Calculated properties

delta-Al3Pd2, +2% uniaxial strain along [1-100]; r²SCAN; atomic volume 16.0 A^3/atom
Pb5SnSe6 in P-3m1, +1% biaxial strain in the (11-20) plane; GFN1-xTB (tight binding); atomic volume 25.6 A^3/atom
monoclinic GaO8ScTa2 in Cm, no. 8; MACE-MPA-0 (machine-learned potential); atomic volume 13.5 A^3/atom
tetragonal SiTa2 in I4/mcm, no. 140; HSE; atomic volume 16.0 A^3/atom
rhombohedral AgAlF6 in R-3, no. 148, -3% uniaxial strain along [0001]; AM05; atomic volume 11.9 A^3/atom
tetragonal As2CdRb2Zn in P-4m2, no. 115; PET-OMat-S (machine-learned potential); atomic volume 29.2 A^3/atom
rutile IrO2; GGA-PBEsol; atomic volume 10.6 A^3/atom; vs expt.: volume = 10.68 Å³/atom (diffraction)
MgPd5Ag2 in I4/mmm; DFT-LDA; atomic volume 14.8 A^3/atom
cubic GeO6PbTi2 in Fm-3m, no. 225, at 8 GPa; LAK; atomic volume 11.7 A^3/atom
cubic Ni7Ta in Fm-3m, no. 225, -1.5% uniaxial strain along [110]; r²SCAN (remark: doubtful); atomic volume 11.3 A^3/atom
Co2Ag3Al3 in P4/mmm, at 7.5 GPa; MACE-MPA-0 (machine-learned potential); atomic volume 13.8 A^3/atom
monoclinic In3Te4 in C2/m, no. 12; PET-OMat-S (machine-learned potential); atomic volume 33.4 A^3/atom
orthorhombic AlCu3Ti2 in Cmmm, no. 65; HSE (remark: doubtful); atomic volume 14.1 A^3/atom
hexagonal Pd2Si in P-62m, no. 189, +1.5% uniaxial strain along [11-20]; DFT-LDA; atomic volume 13.6 A^3/atom; vs expt.: unstrained Pd2Si (P-62m): volume = 13.94 Å³/atom (diffraction)
rhombohedral HgSTe3Zn3 in R3m, no. 160, -0.75% biaxial strain in the (0001) plane; PET-MAD-S 1.6 (machine-learned potential); atomic volume 27.5 A^3/atom
Mg2Zn2S3Se in Cmm2; HSE; atomic volume 22.1 A^3/atom